Calculations on the gas-phase dipolar dissociation e⁻ + RuH2(CO)4 → RuH2(CO)3⁻ + CO⁺ + e⁻ with PBE0-D3(BJ)//ωB97X-D3(BJ) (remark: not checked against measurements) yield a thermochemical threshold energy at 0 K of 13.90 eV.
With optB88-vdW//rev-vdW-DF2, we obtain for Si2Cl6 adsorbed on Si-terminated NbSi2(10-12) precovered with 3.9 CH3O per nm² (1.53 nm² cell) (remark: the same calculation in rev-vdW-DF2 missed its lab check on clean surfaces; the surface itself rearranges; the layer rearranges into a higher form than its reference, and a lower one may exist; an adsorbed state may be short-lived) an adsorption energy (negative if bound) of -1.05 eV.
With transition-state theory with Eckart tunneling on PBE0-D3(BJ)//ωB97X-D3(BJ), we obtain for the gas-phase reaction MoH2Cp2 + Si(OH)4 → MoH2(OSi(OH)3)Cp + CpH (second reactant: a molecular model of a silanol, in a model with no Si-H; surface modeled: silica) (remark: not checked against measurements; part of the path wasn't followed, so the barrier may be higher) a log10 of the rate constant in cm³ molecule⁻¹ s⁻¹ (100 °C, high-pressure limit) of -35.9, a log10 of the rate constant in cm³ molecule⁻¹ s⁻¹ (200 °C, high-pressure limit) of -31.6, a log10 of the rate constant in cm³ molecule⁻¹ s⁻¹ (300 °C, high-pressure limit) of -28.8 and a log10 of the rate constant in cm³ molecule⁻¹ s⁻¹ (400 °C, high-pressure limit) of -26.8.
Calculations on C on Al's site in wurtzite AlN in P63mc (charge -1, Cs symmetry, atom: the defect's C, with 3 N and 2 Al as neighbours) with r2SCAN yield an on-site force constant (stiffest axis, with all other atoms held) of 22.3 eV/Å², an on-site force constant (middle axis, with all other atoms held) of 18.1 eV/Å² and an on-site force constant (softest axis, with all other atoms held) of 15.6 eV/Å².
Calculations on AlCu2Ti in Fm-3m with r²SCAN with spin–orbit coupling (remark: not checked against measurements) yield a ballistic conductance per area (across the (001) plane) of 0.604 ×10¹⁵ S/m², a ballistic conductance per area (across the (110) plane) of 0.646 ×10¹⁵ S/m², a ballistic conductance per area (across the (111) plane) of 0.691 ×10¹⁵ S/m² and a ballistic conductance per area (mean over all planes) of 0.654 ×10¹⁵ S/m².
Calculations on In on W's site in free-standing monolayer 2H-WS2 with rev-vdW-DF2 (remark: not checked against measurements) yield a formation energy when neutral (from solid In and bcc W) of 5.32 eV.
Calculations on gaseous GaH2Br (name: bromodihydridogallium) with PBE0-D3(BJ)//ωB97X-D3(BJ) (remark: not checked against measurements) yield an adiabatic ionization energy of 10.10 eV, a vertical electron affinity of 0.34 eV, an adiabatic electron affinity of 0.85 eV and an anion vertical detachment energy of 1.79 eV.
Calculations on the etch step (*O)3Si(OH) + HF(g) → (*O)2SiF(OH) + *OH (HF breaking the Si-O back bond, with a neighbouring group of the surface as the proton's relay) on amorphous SiO2 with 4.1 OH per nm² (at a site where one Si atom starts bonded to O at 1.60, O at 1.63, O at 1.64, O at 1.64 Å, 1.45 nm² cell) with r²SCAN+rVV10 (remark: this method missed its lab check on barriers; a higher saddle may lie on the way; a lower path may exist; one patch of a glass that a learned potential made; one site of one small amorphous model; the saddle covers only a later part of the step; the surface is metastable, as it has a lower form) yield an activation barrier (from the adsorbed state) of 2.33 eV and a transition-state energy (relative to the separated reactants) of 1.67 eV.
Calculations on the gas-phase reaction WCp2H2 + HF → WCpH2F + CpH with ωB97M-V//PBE0-D3(BJ) (remark: not checked against measurements) yield a reaction enthalpy at 298 K of 120.8 kJ/mol, a Gibbs energy of reaction at 298 K and 1 bar of 104 kJ/mol, a Gibbs energy of reaction at 500 K and 1 bar of 92 kJ/mol and a Gibbs energy of reaction at 700 K and 1 bar of 80 kJ/mol.
Calculations on Gd in place of Hf at the 180° domain wall on (010) in polar orthorhombic (Pca21) Hf0.5Zr0.5O2 (with the tetragonal pattern kept and the polar layers in register, cations ordered in planes that alternate along c, charge -1, defect at (0, 0, 0) of the non-polar parent's cell, one defect per 53 Å² of wall, wall moving with oxygen staying in its cation tetrahedron) with PBEsol on r²SCAN+rVV10 geometries (remark: not checked against measurements) yield a barrier for the same area of wall without the defect of 0.127 eV.
With harmonic transition-state theory on RPBE//rev-vdW-DF2, we obtain for the splitting of an adsorbed H2 molecule into 2 H adatoms on H-precovered Ru(0001), initial H coverage 7.9 nm⁻² (cell cross-section 1.02 nm^2) a log10 of the forward rate constant in s⁻¹ (200 °C) of 12.5, a log10 of the forward rate constant in s⁻¹ (300 °C) of 12.7, a log10 of the forward rate constant in s⁻¹ (400 °C) of 12.8, a log10 of the backward rate constant in s⁻¹ (300 °C, per site at unit coverages) of 7.3 and a log10 of the reaction probability per collision from the gas (300 °C, if the layer doesn't block it) of -0.2.
Calculations on the nitrogen-on-oxygen substitutional defect in amorphous indium-gallium-zinc oxide (In:Ga:Zn molar ratio of 10:1:1) (on a fourfold-coordinated O site with In neighbors at 2.15, 2.15, 2.21 and 2.21 Å in the defect-free host) with r2SCAN (remark: a learned potential made the glass; not checked against measurements, and a related check on crystals missed; a single hole may be bound too weakly; one site in one model) yield an effective correlation energy U of 0.30 eV.
Calculations on SrRu2P2 in I4/mmm (r2SCAN structure) with r²SCAN with spin–orbit coupling + Boltzmann transport with a constant mean free path (remark: not checked against measurements) yield a transverse orbital magnetoresistance Δρ/ρ (averaged over three axes, with field times mean free path at 100 T nm) of 0.34 %, a transverse orbital magnetoresistance Δρ/ρ (averaged over three axes, with field times mean free path at 1000 T nm) of 17 %, a longitudinal orbital magnetoresistance Δρ/ρ (averaged over three axes, with field times mean free path at 100 T nm) of 0.048 % and a longitudinal orbital magnetoresistance Δρ/ρ (averaged over three axes, with field times mean free path at 1000 T nm) of 1.7 %.
Calculations on the reaction Al* + 3 F* + HCOOH(g) → Al vacancy + AlF2(HCOO)(g) + HF(g) at a top Al atom (originally bonded to 4 F and 2 O) on glassy AlOF (1.39 nm² cell of a rebuilt version of the surface) with HSE06-D3(BJ)//r²SCAN+rVV10 (remark: r2SCAN+rVV10 missed its lab check on which materials etch; one site of one small amorphous model) yield an overall reaction energy per atom removed of 4.93 eV.
Calculations on the aqueous conversion of [Co(OH)2(H2O)4] (octahedral, quartet) to [Co(OH)2(H2O)3] (trigonal bipyramidal, quartet) (mass-balanced with liquid-phase water) with PBE0-D3(BJ)/SMD//B3LYP-D4 with no outer waters (remark: not checked against measurements) yield a standard Gibbs energy change at 25 °C of -16.9 kJ/mol.
With ωB97M-V/SMD//B3LYP-D4, we obtain for the aqueous cleavage of the Si-Si bond of SiH3-SiH3 (a cluster model of silicon) by acid hydrolysis with H3O⁺ (reactants plus 3 explicit H2O, etchant conc. 1 M, direct non-adduct route) (remark: this method missed its lab check; probably too high, as the hydronium must stay beside the bond) a Gibbs energy barrier at 25 °C (largest rise from the reactants or any minimum reached first) of 172.5 kJ/mol, a log10 of the Eyring rate per bond in s⁻¹ (25 °C, 1 mol/L of etchant) of -17.4 and a log10 of the second-order Eyring rate constant per bond in L mol⁻¹ s⁻¹ (25 °C, dilute limit) of -17.4.
Calculations on an As-on-P substitution in B3 aluminum monophosphide (BTE-RTA at 300 K, neutral defect density of 1e20 cm^-3) with HSE06 (partly with r²SCAN force constants) + T-matrix and Boltzmann transport (remark: the same calculation in r2SCAN missed its lab check) yield a phonon frequency (below which 50% of the heat is carried) of 2.6 THz and a phonon mean free path (below which 50% of the heat is carried) of 140 nm.
With PBEsol, we obtain for a 6-atom Cu cluster on bare distorted cubic TaN(100) (not reacted with the substrate) (remark: the same calculation in r2SCAN+rVV10 missed its lab check; a soft, vacancy-free slab, unlike the real crystal; the flat form isn't level) an energy of the heaped or upright form less the flat-lying form of -0.13 eV.
With r2SCAN, we obtain for W-substituted InGaZnO4 (R3m, 11.1% of the Ga sublattice, 1.4×10²¹ cm⁻³) (gallium and zinc occupying different crystal layers, neutral dopant superlattice, r2SCAN cell parameters of the undoped host, site symmetry m (C_s), SOC excluded) (remark: not checked against measurements; another form is close in energy, and other methods may prefer it) a share of the conduction band edge on W of 1.2 % and a spin splitting of the conduction band edge (minority minus majority) of 0.034 eV.
Calculations on the aqueous-phase ligand exchange equilibrium [Co(NH3)2(H2O)4]³⁺ + NH3 ⇄ [Co(NH3)3(H2O)3]³⁺ + H2O with ωB97M-V/C-PCM//B3LYP-D4 with no outer waters (remark: the same calculation in ωB97M-V/SMD missed its lab check; a species may have a lower form) yield a log10 of the binding constant at 25 °C of 13.1.
With r²SCAN+rVV10, we obtain for monoclinic (P21/c) ZrO2 with Ge on 6.25% of the cation sites (clamped to the polar phase's (111) plane at +2% biaxial strain, in its own lowest orientation, one quasi-random Zr30Ge2O64 cell) a volume per cation site of 33.85 Å³ and a mean in-plane stress (positive if tensile) of -1.3 GPa.
Calculations on a Zn atom (bonded to 3 O at 1.85 to 1.93 Å) in a-In–Ga–Zn–O with cation ratio In:Ga:Zn = 1:3:6 (quenched structure 2, no defects) with r²SCAN with semicore states (remark: such values missed their lab check; a learned potential made the glass) yield a quadrupole coupling C_Q of ⁶⁷Zn of 56.7 MHz.
With r²SCAN with semicore states, we obtain for an O atom (bonded to 3 Ga at 1.81 to 1.94 Å) (the lower in coupling of 2 such) in Ga2O3 in the amorphous phase (quenched structure 1, no defects) (remark: such values missed their lab check; a learned potential made the glass) a quadrupole coupling C_Q of ¹⁷O of 4.52 MHz.
With CCSD(T)//PBE0-D3(BJ), we obtain for the gas-phase reaction Rh(acac)(chd) + H2 → RhH(chd) + Hacac (acac: acetylacetonato, chd: 1,3-cyclohexadiene) (remark: not checked against measurements) a reaction enthalpy at 298 K of 184.7 kJ/mol.
With HSE06 ΔSCF on r²SCAN+rVV10 geometries, we obtain for an N atom (in C9H17N2O3Zr; bonded to 2 C and Zr, and to Zr of the surface; one of 2 alike) of the adsorbed product of the step O-Zr(C5H5)(NMe2)2* + O3 → O-Zr(NMe2)2(C5H5O3)* (earlier: ZrCp(NMe2)3 binds at O-H and loses NMe2 as HNMe2) on OH-terminated m-ZrO2(-111) (4.5 bridging OH nm⁻²) (0.75 nm⁻² coverage) (remark: not checked against measurements; the product may have lower forms) a core-level N 1s binding-energy shift (relative to N bonded to 2 C and Zr in gaseous ZrCp(NMe2)3) of -0.26 eV.
Calculations on an In atom (neighbours O at 2.12, 2.12 and 2.16 Å; H at 2.25 Å; nearest metal In at 3.11 Å; 1.95 Å from the defect) with the most spin in its sphere at an O vacancy holding one H (charge 0; as H on metal; the missing O was bonded to 3 In; nearest metals In at 2.0 Å, In at 2.2 Å, In at 2.4 Å, Zn at 3.4 Å and Zn at 3.5 Å) in a-In–Ga–Zn–O with cation ratio In:Ga:Zn = 3:1:2 with r2SCAN (remark: not checked against measurements; a learned potential made the glass; it may ionize in a larger cell; this method's Ga and In couplings were 30 to 70% too small in two measured radicals; the isotropic part lacks core polarization; this form is never the stable one in HSE06) yield an isotropic ¹¹⁵In hyperfine coupling of 6851 MHz, a principal ¹¹⁵In hyperfine value (smallest in size) of 6779 MHz, a principal ¹¹⁵In hyperfine value (middle in size) of 6786 MHz and a principal ¹¹⁵In hyperfine value (largest in size) of 6987 MHz.
With HSE06, we obtain for the fluorine-on-oxygen substitutional defect in amorphous indium-gallium-zinc oxide (In:Ga:Zn molar ratio of 5:1:6) (replacing O that had bonds to Zn (2.02 and 2.24 Å) and In (2.14 and 2.36 Å), n-type limit (E_F at CBM), ½F2 and ½O2 reservoirs) (remark: a learned potential made the glass; not checked against measurements; one site in one model; the ion has left its site, so it's more like an interstitial near a neutral vacancy) a formation energy (charge -1) of 0.03 eV.
With PBEsol, we obtain for Ga2LiRu in Fm-3m a lattice constant a of 5.9813 Å. When Ga2LiRu (Fm-3m) is measured, a = 6.077 Å (diffraction).
Calculations on SiHOC(CH3)(CHC(CH3)(O)) adsorbed on Sc/Si-terminated ScSi(010) (axes c < a < b) with optB88-vdW//rev-vdW-DF2 (remark: the same calculation in rev-vdW-DF2 missed its lab check; the program warned about an electronic state) yield a formation energy (against CH4(g), H2O(g), SiH4(g) and H2(g)) of 1.72 eV.
With r²SCAN ΔSCF on r²SCAN+rVV10 geometries, we obtain for a Ru atom (bonded to 10 C) of gaseous bis(cyclopentadienyl)ruthenium (RuCp2) (isolated molecule) (remark: its lab check passed, but lacked some of these elements; its calibration, in a metal, may not carry over; less sure for a transition metal in a compound) a core-level Ru 3d5/2 binding energy (from the vacuum level, calibrated to one measured line) of 285.77 eV.
Calculations on the vacancy in cubic diamond (carbon) (charge -1, spin 3/2, about Td symmetry, nucleus: C with 3 C at 1.50 Å, with the most spin, mean of 4 alike) with DD-PBE0 on HSE06 geometries yield an isotropic ¹³C hyperfine coupling a of 90.6 MHz, an axial ¹³C hyperfine coupling b (A∥ = a + 2b) of 20.7 MHz and a net spin on the atom (in its Voronoi cell) of 0.581 electrons.
With rev-vdW-DF2, we obtain for the surface reaction Mo(NH2)Br4(ads) → Mo(NH)Br4(ads) + H(ads) on the Mo/N-terminated (001) plane of β-Mo2N (remark: this method puts whole depositions too far uphill) a reaction energy (each species adsorbed separately) of -0.01 eV.